Ti2O(PO4)2·2H2O (P-1): theory against experiment

### Volume
| source | value | notes |
|---|---|---|
| r2SCAN+rVV10 | 10.69 Å³/atom | calculated |
| DFT (r2SCAN) | 11.07 Å³/atom | calculated |
| lab | 10.96 Å³/atom | diffraction |